DFT results

Q: What does DFT-HSE06 give for a neutral missing nickel atom (next to 4 Ni and 8 Pt) in Pt4Ni3Ga (C2/m, monoclinic) (supercell size: 32 atoms, reference: pure elements) (remark: doubtful: it includes the strain energy of another functional's geometry)?
A: The E_f is 1.32 eV.

Task: estimate the rVV10 result for niobium incorporated on the hafnium sublattice (site 1 of 3) in Hf3Ti2Se9Te (P3m1, trigonal) (1 in every 9 substituted).
Answer: substitution energy E_sub 1.78 eV

Task: estimate the DFT-r2SCAN result for a neutral missing tellurium atom (site 2 of 2) in MgGa2Se2Te2 (P1, triclinic) (periodic cell with 35 atoms).
Answer: average nearest-neighbor outward relaxation at the defect site -0.208 Å and displacement d_max of the most displaced host atom 0.777 Å

Q: What does DFT-HSE06 give for TaVGa (Imma, orthorhombic)?
A: The D(E) averaged from about 0.4 eV below to about 0.4 eV above EF is 0.530 states/eV per atom.

Task: estimate the DFT-PBEsol result for La3Rh2CuIn3 (P-62m, hexagonal).
Answer: elastic stiffness c33 133.0 GPa, elastic stiffness c44 45.96 GPa, VRH Poisson's ratio 0.320, vL (polycrystal) 4.000 km/s, vt (polycrystal) 2.059 km/s and Debye temperature derived from elastic moduli 243.8 K

Task: estimate the DFT-r2SCAN result for CaMn2NP(100) (Cmcm, orthorhombic) (3.6 Å slab).
Answer: D(E) averaged from about 0.2 eV below to about 0.2 eV above EF 0.414 states/eV per atom, spin polarization near EF 38.26 % and highest spin moment of any atom 3.363 μ_B

Q: What does DFT-PBEsol give for Br substituting for O (site 1 of 3) in SiO2 (C2/c) (4.17% Br)?
A: The total spin magnetic moment of the cell is 1 μ_B and the highest spin moment of any atom is 0.131 μ_B.

Q: What does DFT-HSE06 give for ZrPd3 (I4/mmm, tetragonal)?
A: The calculated Eg is 0.00 eV.

Task: estimate the SG4 result for a neutral Cu vacancy (site 2 of 3) in Cu4Te2S (P21/m) (28-atom cell).
Answer: D(E) averaged from about 0.4 eV below to about 0.4 eV above EF 0.511 states/eV per atom

Task: estimate the DFT-PBEsol result for MnHgSe2(11-20) (R-3m, rhombohedral) (6.7 Å slab).
Answer: E_surf 0.55 J/m^2

Q: What does BEEF-vdW give for lithium incorporated on the magnesium sublattice (12-fold site) in Mg2Rh (P-62m, hexagonal) (1 in every 18 substituted) (remark: doubtful: it includes the strain energy of another functional's geometry)?
A: The substitution energy E_sub is 0.31 eV.

Q: What does DFT-PBEsol give for Sn3Te(110) (P4/mmm, tetragonal) (12.3 Å slab)?
A: The E_surf is 0.35 J/m^2.

Q: What does HSE12s give for SrMgPdGe2(100) (I-4m2, tetragonal) (6.4 Å slab)?
A: The calculated Eg is 0.00 eV.

Q: What does DFT-PBEsol give for Ca2Pd2Al4SiGe (Amm2)?
A: The D(E) averaged from about 0.4 eV below to about 0.4 eV above EF is 0.270 states/eV per atom, the VRH shear modulus G is 48.82 GPa, the Hill Young's modulus EH is 123.9 GPa, the Γ-point frequency of the computational cell's topmost phonon branch is 373.1 1/cm, the formation energy referenced to the I4mm phases of CaPdAl2Ge and CaPdAl2Si is 0.441 meV/atom and the VRH Poisson's ratio is 0.269.

Task: estimate the DFT-HSE06 result for silicon incorporated on the germanium sublattice in SrMg6Ge2 (P4/mmm, tetragonal) (1 in every 8 substituted).
Answer: D(E) averaged from about 0.4 eV below to about 0.4 eV above EF 0.282 states/eV per atom

Task: estimate the r2SCAN+rVV10 result for Ta2VFe (P4/mmm, tetragonal) (remark: doubtful).
Answer: D(E) averaged from about 0.4 eV below to about 0.4 eV above EF 0.760 states/eV per atom, spin polarization near EF 13.70 % and highest spin moment of any atom 1.387 μ_B

Q: What does DFT-HSE06 give for cadmium incorporated on the tin sublattice in ilmenite-type ZnSnO3 (1 in every 8 substituted)?
A: The calculated widest DOS gap near the Fermi level EF is 1.950 eV, the calculated gap between the highest occupied and lowest unoccupied levels is 1.222 eV, the total spin magnetic moment of the cell is 2 μ_B and the highest spin moment of any atom is 0.304 μ_B.
When undoped ZnSnO3 (R-3) is measured, the optical gap is 3.7 eV (at an unstated temperature, by optical absorption).

Q: What does r2SCAN+SOC give for AcZn2VN4(100) (I-42m, tetragonal) (8.0 Å slab) (remark: doubtful: it includes the strain energy of another functional's geometry)?
A: The E_surf is 1.47 J/m^2.

Q: What does PET-OMat-S (machine-learned potential) give for Fe4Pt2Pd3(100) (C2/m, monoclinic) (8.0 Å slab)?
A: The E_surf is 1.96 J/m^2.

Task: estimate the DFT-HSE06 result for Ru3PtGeSi3(110) (P4mm, tetragonal) (8.5 Å slab).
Answer: calculated Eg 0.00 eV

Task: estimate the PET-OMat-S (machine-learned potential) result for Ba2NiGe(11-20) (R3m, rhombohedral) (6.4 Å slab).
Answer: E_surf 0.40 J/m^2

Task: estimate the r2SCAN+D3(BJ) result for ScSb5Se3Te6 (Cm, monoclinic).
Answer: calculated Eg 0.70 eV

Q: What does DFT-HSE06 give for RbGaP (C2/m, monoclinic)?
A: The formation energy per atom is -0.44 eV per atom.

Task: estimate the r2SCAN+D4 result for LiSrBi(100) (Pnma, orthorhombic) (8.1 Å slab) (remark: doubtful: the cells may differ in a second way, such as a distortion that only some of them made, so their differences needn't come from the stated change).
Answer: E_surf 0.80 J/m^2

Q: What does N12 give for a neutral S-on-Ga antisite in HfGaS (P4/nmm) (48-atom cell, from the pure elements) (remark: doubtful: it includes the strain energy of another functional's geometry)?
A: The E_f is -0.75 eV.

Task: estimate the DFT-HSE06 result for Cd6HgS3Te4 (R3m).
Answer: calculated widest DOS gap near the Fermi level EF 0.468 eV and calculated gap between the highest occupied and lowest unoccupied levels 0.468 eV

Q: What does HSEsol give for neutral hydrogen at an interstitial site in Ni3Cu2Al (P-3, trigonal) (periodic cell with 36 atoms)?
A: The D(E) averaged from about 0.4 eV below to about 0.4 eV above EF is 0.385 states/eV per atom.

Q: What does DFT-r2SCAN give for zinc incorporated on the cobalt sublattice (site 1 of 7) in Co7Pd4Ni3 (P3m1, trigonal) (3.57% Zn-doped)?
A: The D(E) averaged from about 0.4 eV below to about 0.4 eV above EF is 0.908 states/eV per atom, the spin polarization near EF is -61.38 %, the total spin magnetic moment of the cell is 63.44 μ_B and the highest spin moment of any atom is 2.070 μ_B.

Task: estimate the DFT-HSE06 result for CaAgSb (Pnma).
Answer: formation energy per atom -0.80 eV per atom

Task: estimate the DFT-r2SCAN result for Ag substituting for Hg (next to 4 Te) in Hg4STe3 (P-4m2) (1 in 16).
Answer: lattice parameter a 4.545 Å, c lattice constant 12.70 Å, mean dopant-site bond length (CN = 4) 2.750 Å and per-atom volume change ΔV/V0 -1.005 %

Q: What does BLYP give for PdHg(110) (P2_13, cubic) (11.0 Å slab) (remark: doubtful: it includes the strain energy of another functional's geometry)?
A: The E_surf is 0.57 J/m^2.

Task: estimate the DFT (LDA) result for hafnium incorporated on the lithium sublattice (site 2 of 2) in hexagonal LiO (1 in every 16 substituted).
Answer: total spin magnetic moment of the cell 3 μ_B and highest spin moment of any atom 0.312 μ_B